{"compound": "Mn₃FePd₄", "space_group": "P2/m", "system": "biaxially strained by -0.5% in the (001) plane", "method": "GGA-PBEsol", "electronic density of states near the Fermi level (within about 0.2 eV) [states/eV per atom]": 0.699, "spin polarisation near the Fermi level [%]": -55.62, "largest local spin magnetic moment μ_spin [μB]": 3.801, "energy difference ΔE with respect to the unstrained lattice [meV per atom]": 0.824, "mean biaxial stress (tension positive) [GPa]": -1.633}
{"compound": "HfTa2C", "space_group": "Amm2", "method": "BEEF-vdW", "electronic density of states near the Fermi level (within about 0.4 eV) [states/eV per atom]": 0.458}
{"compound": "ErCoC", "space_group": "P4₂/mmc", "system": "[100] axis strained uniaxially by +1.6%", "method": "r2SCAN meta-GGA", "computed Eg [eV]": 0.00}
{"compound": "Ta₄RhAl", "space_group": "I422", "method": "DFT-LDA", "formation energy from the elements [eV atom⁻¹]": -0.19}
{"compound": "Fe6InGa3Al2", "space_group": "Cm", "method": "r2SCAN meta-GGA", "electronic density of states near the Fermi level (within about 0.4 eV) [states/eV per atom]": 0.576, "spin polarisation near the Fermi level [%]": -44.65, "largest local spin magnetic moment μ_spin [μB]": 2.629}
{"compound": "Hg₃BiI₃", "space_group": "Pm", "method": "r2SCAN meta-GGA", "average distance from the Bi site to its 4 nearest neighbors [angstrom]": 2.820}
{"compound": "TiRuRhTl", "space_group": "F-43m", "method": "GGA-PBEsol", "C44 [GPa]": 85.56, "Hill-averaged Poisson ratio": 0.339, "polycrystalline longitudinal elastic wave velocity vl [km s⁻¹]": 4.996, "transverse elastic wave velocity in the polycrystal [km s⁻¹]": 2.465, "ΘD (elastic) [K]": 330.1}
{"compound": "NaAgI6", "space_group": "P-1", "method": "r2SCAN meta-GGA", "formation energy from the elements [eV atom⁻¹]": -0.57}
{"compound": "PtSi₄", "space_group": "Ccce", "method": "HSE12s", "computed Eg [eV]": 0.00}
{"compound": "Ga₂AlPSe₃", "space_group": "Cm", "method": "MACE-MPA-0 (machine-learned potential)", "V/N [Å³ per atom]": 24.2}
{"compound": "InSb₄Se₇", "space_group": "P-3m1", "system": "lattice fixed to that of InSb₄Te₇", "method": "r²SCAN+rVV10", "average nearest-neighbor distance [angstrom]": 2.876, "average distance from the Se site to its first coordination shell [angstrom]": 2.952}
{"compound": "In2B2P3As", "space_group": "P3m1", "method": "HSE06 hybrid DFT", "computed Eg [eV]": 0.00}
{"compound": "TlSbF₆ (thallium hexafluoroantimonate)", "space_group": "R-3m", "system": "initial structure: R-3m", "method": "GGA-PBEsol", "V/N [Å³ per atom]": 16.7}
{"compound": "Pd8CuNiIn6", "space_group": "I4/mmm", "method": "SOGGA", "electronic density of states near the Fermi level (within about 0.4 eV) [states/eV per atom]": 0.527}
{"compound": "Mg₄PtPdGe₂", "space_group": "P-6m2", "method": "PET-OMat-S (machine-learned potential)", "lowest zone-center optical phonon frequency (negative if imaginary) [cm⁻¹]": 65.75}
{"compound": "Pb₅Sn₂Se₇", "space_group": "Immm", "system": "Immm ordering, 43% unlike pairs", "method": "GGA-PBEsol", "formation energy from the elements [eV atom⁻¹]": -0.51}
{"compound": "BaGe4O9", "space_group": "P321", "system": "-1.6% biaxial strain in the (11-20) plane", "measured": "unstrained BaGe4O9 (P321): a = 11.61, c = 4.74 Å (X-ray powder diffraction); unstrained BaGe4O9 (hexagonal): density 5.09 g/cm³", "method": "r2SCAN meta-GGA", "unit-cell parameter a [angstrom]": 11.55, "lattice parameter c [angstrom]": 4.679, "density [g/cm^3]": 5.188, "average nearest-neighbor distance [angstrom]": 1.824, "minimum distance from Ge to its nearest neighbors [angstrom]": 1.734, "first-shell Ge bond distance (max.) [angstrom]": 1.902}
{"compound": "Nb3CrC2N2", "space_group": "P3m1", "system": "spins ferromagnetic", "method": "GGA-PBEsol", "magnetization M [μ_B/atom]": 0.20}
{"compound": "UPb", "space_group": "I4₁/amd", "measured": "a = 4.579, c = 10.518 Å (diffraction), density 13.27 g/cm³ (tetragonal, related to α-ThSi2, X-ray density, X-ray powder diffraction)", "method": "GGA-PBEsol", "unit-cell parameter a [angstrom]": 4.503, "lattice parameter c [angstrom]": 10.05, "density [g/cm^3]": 14.51, "average nearest-neighbor distance [angstrom]": 3.184}
{"compound": "Rb₂KI₃Br₆", "space_group": "C2/m", "method": "HSE06 hybrid DFT", "CBM effective mass [m0]": 0.77}
{"compound": "SmTlTe₂", "space_group": "R-3m", "method": "GGA-PBEsol", "electronic density of states near the Fermi level (within about 0.2 eV) [states/eV per atom]": 2.614, "average band velocity magnitude at EF [10⁵ m/s]": 0.751, "spin polarisation near the Fermi level [%]": 90.69, "largest local spin magnetic moment μ_spin [μB]": 5.315}
{"compound": "LiSc₂BiO₆", "space_group": "R3", "method": "r²SCAN+rVV10+SOC", "computed Eg [eV]": 2.73}
{"compound": "Cs4Rb2SbP", "space_group": "P-6m2", "method": "r2SCAN meta-GGA", "ΘD (elastic) [K]": 104.7}
{"compound": "baddeleyite-type titania", "space_group": "P2₁/c", "system": "under uniaxial strain of +3% in the [010] direction, other dimensions fixed", "measured": "unstrained TiO2 (anatase, I41/amd): smallest direct gap 3.5 eV, hole mass 0.8 m_e (298 K)", "method": "HSE06 hybrid DFT", "computed minimum direct band gap [eV]": 3.989, "directionally averaged hole effective mass (harmonic mean) [m0]": 1.052, "energy difference ΔE with respect to the unstrained lattice [meV per atom]": 8.835, "uniaxial normal stress (compression negative) [GPa]": 9.795}
{"compound": "Hf2FeZn", "space_group": "P4/mmm", "method": "PET-OMat-S (machine-learned potential)", "remark": "without LO-TO splitting", "highest optical phonon frequency at Γ [cm⁻¹]": 177}
{"compound": "PbHg₂ZnTe₄", "space_group": "I-4", "method": "SG4", "directionally averaged hole effective mass (harmonic mean) [m0]": 0.637, "C11 [GPa]": 44.37, "C12 [GPa]": 33.78, "C13 [GPa]": 34.52, "C33 [GPa]": 48.81}
{"compound": "CoReAs₂", "space_group": "P6₃/mmc", "method": "r2SCAN meta-GGA", "computed Eg [eV]": 0.00}
{"compound": "MoRhCoCu", "space_group": "F-43m", "method": "GGA-PBEsol", "remark": "not the ground state", "magnetization M [μ_B/atom]": 0.25}
{"compound": "GaB₂P₂Sb", "space_group": "P3m1", "method": "MS2", "directionally averaged hole effective mass (harmonic mean) [m0]": 0.263}
{"compound": "RhNi₃Cu₄", "space_group": "I4/mmm", "method": "r2SCAN meta-GGA", "remark": "doubtful; without LO-TO splitting", "highest optical phonon frequency at Γ [cm⁻¹]": 279}
{"compound": "CuZnGaSe₃", "space_group": "Cm", "method": "HSE06 hybrid DFT", "computed minimum direct band gap [eV]": 0.450}
{"compound": "CuAg₂NbS₃Te", "space_group": "Cc", "method": "GGA-PBEsol", "directionally averaged hole effective mass (harmonic mean) [m0]": 0.634, "energy relative to the Cm ordering with 67% unlike pairs [meV per atom]": 11.26}